Gd3CdO in R-3m, no. 166 | PBEsol (remark: doubtful: the average over energy may be far from the value at the Fermi level itself, and can even change the other way) | average DOS within approximately ±0.4 eV of the Fermi level: 1.147 states/eV per atom
V2Ti2C3 in C2/m, no. 12, -0.75% biaxial strain parallel to (001) | r2SCAN | longest C bond length in the first coordination shell: 2.167 angstrom | lattice strain Δd/d_0 of the (001) planes: 0.400 %
CTe2 (carbon ditelluride) in Cmce, no. 64, 6 GPa | vdW-DF-C09 (remark: without LO-TO splitting) | ω_max(Γ): 875 1/cm
In2AsP in P4/mmm, no. 123, +0.75% shear deformation between [001] and [110] | HSE06 | average DOS within approximately ±0.2 eV of the Fermi level: 0.428 states/eV per atom
Ru4Cu3Al3 in Cm, +0.8% biaxial strain in the (001) plane | r2SCAN | cell parameter a: 15.40 angstrom | cell parameter along the b axis: 2.913 angstrom | lattice parameter c: 5.999 angstrom | density ρ: 8.533 g cm⁻³ | average nearest-neighbor distance ⟨d_NN⟩: 2.556 angstrom | d_min(Ru–first shell): 2.556 angstrom
Co4NiCu3 in R-3m, +1% biaxial strain in the (10-10) plane, other dimensions held | PET-OMat-S (machine-learned potential) | energy relative to the unstrained structure: 2.791 meV/atom | mean in-plane normal stress in the tension-positive convention: 3.874 GPa
Pd2Ni2Pt4Mg in Imm2, no. 44 | HSE06 | computed band gap E_g: 0.00 eV
Cd3CaO4 in Cmmm | r2SCAN | ΔE_f: -1.77 eV atom⁻¹
SrNa2Se2 in P-3m1, no. 164, +2% biaxial strain parallel to (11-20) | WC | electron effective mass m*: 0.21 m_e
CaMg3La2Pt4 in C222 | HSE06 (remark: doubtful: it includes the strain energy of another functional's geometry) | ΔE_f: -0.93 eV atom⁻¹
Mn3CoNi4 in P4/mmm, -1.5% biaxial strain in the (001) plane | PBEsol | lattice strain Δd/d_0 of the (001) planes: 1.510 %
LiRbCs4O2Se in P4/mmm, no. 123 | HSE06 | computed E_g (direct): 1.917 eV
trigonal potassium fluorogermanate, +2.4% biaxial strain parallel to (0001) | vdW-DF-cx | volume: 15.2 A^3/atom [measured: unstrained K2GeF6 (P-3m1): volume 14.13 Å³/atom (diffraction)]
SiTe2 in Pa-3, -0.8% uniaxial strain along [111] | r2SCAN+rVV10 | computed band gap E_g: 0.00 eV
Sb3GaN4 in P3m1, no. 156, with the lattice vectors of In3GaN4 | r2SCAN | lowest zone-centre optic mode frequency (negative when imaginary): -172.2 1/cm
Al2GaCo in Cmcm, no. 63, -3% biaxial strain parallel to (010) | TM | average DOS within approximately ±0.2 eV of the Fermi level: 0.325 states/eV per atom
CaSeF6 in C2/m | MS1 | electron effective mass m*: 1.43 m_e
Ga2InBP4 in R3m, no. 160 | r2SCAN | Debye temperature derived from elastic moduli: 432.2 K
hexagonal cadmium telluride | DSH | computed band gap E_g: 1.70 eV [measured: CdTe (P63mc): band gap 1.47 eV (film, UV-Vis absorption)]
La3LuPt4Sn2 in Amm2 | HSE06 (remark: doubtful: it includes the strain energy of another functional's geometry) | ΔE_f: -1.23 eV atom⁻¹
CoCl2 (cobalt(II) chloride) in P-3m1, no. 164 | optB88-vdW | incompressibility: 28 GPa [measured: CoCl2 (R-3m): bulk modulus 22.9 GPa]
C3H5N3O8 in Cmc21, no. 36, -1.5% biaxial strain parallel to (001) | rVV10 | energy relative to the unstrained structure: 0.640 meV/atom | mean in-plane normal stress in the tension-positive convention: -0.611 GPa
Ni5Co3 in Pmm2, no. 25 | HSE06 | ΔE_f: -0.12 eV atom⁻¹
CdCuAgSiSe4 in I-4, no. 82 | HSE06 | computed band gap E_g: 1.43 eV
TiPtRu2 in P21/m | PET-OMat-S (machine-learned potential) | polycrystalline shear modulus in the Voigt-Reuss-Hill approximation: 103.9 GPa | aggregate Young's modulus Y (VRH): 270.1 GPa | Poisson's ratio from the Hill-averaged bulk and shear moduli: 0.299 | longitudinal wave speed c_L in a polycrystal: 5.360 km/s | polycrystalline transverse sound velocity: 2.868 km/s | Debye temperature derived from elastic moduli: 390.0 K
C4HAs5 in P21/c, no. 14 | rVV10 | ΔE_f: 0.43 eV atom⁻¹
AlMn3Ta2 in Cmmm, no. 65, -1.2% biaxial strain parallel to (001) | PBEsol | longest Al bond length in the first coordination shell: 3.061 angstrom | lattice strain Δd/d_0 of the (001) planes: 0.970 %
CuW2Ta2 in I4/mmm, no. 139 | optB88-vdW | average DOS within approximately ±0.2 eV of the Fermi level: 0.618 states/eV per atom
RuF2Cl2 in Cmmm, no. 65, with the lattice vectors of RuF2Br2 | rVV10+SOC | net magnetic moment μ: 0.40 μ_B/atom
CuSF in C2/m, no. 12 | rVV10 | volume: 15.5 A^3/atom
Tl2AsBi in I-42d, no. 122 | PBEsol | volume: 34.6 A^3/atom
Cu2ZnSiS4 (copper zinc silicon sulfide) in Ama2, no. 40 | PBEsol | harmonic average of the effective mass of holes over crystal directions: 0.507 m_e